DFT results

compound, space group, system, method, remark, result, experimental value
ZrAgCu intermetallic, I4mm, -, PBEsol, -, bulk modulus 135 GPa, -
AlKO₈Se₂, C2/m, -, r²SCAN+D3(BJ), doubtful: it includes the strain energy of another functional's geometry, energy of formation -1.53 eV/atom, -
BaCsF₆FrSr, F-43m, -, AM05, doubtful, hole mass (harmonic mean over directions) 1.448 m_e, -
Ta2Ti3C2N3, P-6m2, -, r²SCAN+D3(BJ), -, volume 10.4 Å³/atom, -
Sr2BN2Br, R-3m, -, PBEsol, -, lowest optical phonon at the zone centre (negative if imaginary) 52.78 cm⁻¹; lattice thermal conductivity along the c axis at 300 K 2.780 W/(m K), -
delafossite ScCuO2, R-3m, "-2.4% uniaxial strain along [1-100], other dimensions held", HSE06, -, computed band gap 3.52 eV, "unstrained ScCuO2 (3-layer polytype, R-3m): optical gap = 3.88 eV (powder, UV-vis absorption spectra)"
MoPt2-type Pt₂W, -, -, HSE06, -, density of states within about 0.2 eV of the Fermi level 0.431 states/eV per atom; mean Fermi velocity 6.839 10⁵ m/s, -
ordered Mo₀.₃₇₅W₀.₆₂₅, Pmm2, -, PBEsol, -, energy of formation 0.09 eV/atom, -
Na4Br3F, Pm-3m, -, r2SCAN, -, mean electron mass 0.38 m_e, -
TiNbMoZn, P4mm, -3% uniaxial strain along [001], WC, -, density of states within about 0.2 eV of the Fermi level 0.806 states/eV per atom; mean Fermi velocity 2.920 10⁵ m/s, -
tantalum cobalt germanide (TaCoGe), F-43m, -, SevenNet-0 (machine-learned potential), -, volume 15.9 Å³/atom, -
indium gallium phosphide (InGa₆P₇), R3m, -2% equibiaxial strain in (0001), r2SCAN, -, volume 20.4 Å³/atom, -